DFT results

Calculations on triclinic Bi1 Ge1 Nb1 Se6 [P1] with r2SCAN+rVV10 yield a density of 5.63 g cm⁻³, a decomposition energy (negative if stable) of 52 meV/atom and an E_coh per atom of 3.80 eV atom⁻¹.

With r2SCAN+U, we obtain for monoclinic calcium lanthanum manganese oxide Ca₅La₂Mn₈O₂₄ [Pm] a density of 5.16 g cm⁻³.

Calculations on tetragonal titanium ruthenium oxide TiRuO₄ [I4₁md] with r2SCANh yield a formation enthalpy of -2.25 eV atom⁻¹.

With r2SCAN+U, we obtain for monoclinic indium vanadium oxide InVO₃ [P2/c] a maximum local magnetic moment of 1.53 μ_B, a magnetization of 0.00 T and an E(lowest non-FM order) − E(FM) of -31 meV per magnetic atom.

With HSE06, we obtain for tetragonal potassium silver cadmium fluoride K₂Ag₄CdF₁₆ [P422] a formation enthalpy of -1.57 eV atom⁻¹.

Calculations on the (11-26) surface of Pd15P2 [R-3] with r²SCAN yield a surface energy of 1.52 J/m².

With r2SCAN+rVV10, we obtain for trigonal indium gallium antimonide InGaSb₄ [P3̄m1] a formation enthalpy of 0.03 eV atom⁻¹.

With r²SCAN, we obtain for Cs3MgInSn3 [P21/m] a magnetic moment per atom of 0.00 μ_B/atom.

Calculations on monoclinic magnesium ruthenium antimonide MgRu₃Sb₃ [Pm] with r2SCAN+rVV10 yield a magnetic moment per atom of 0.00 μ_B/atom.

Calculations on cubic calcium yttrium oxide CaY₂O₄ [Fd3̄m] with r²SCAN yield an elastic shear modulus of 49 GPa and a modulus of elasticity of 131 GPa.

Calculations on monoclinic LiVO₃ [C2/c] with HSE06 yield a calculated minimum direct band gap of 4.77 eV. In the lab, it shows a band gap of 3.1 eV (powder, 295 K, diffuse reflectance).

Calculations on monoclinic Fe1 Mn1 O5 P1 [C2/c] with r2SCAN+U yield a bulk modulus B of 149 GPa.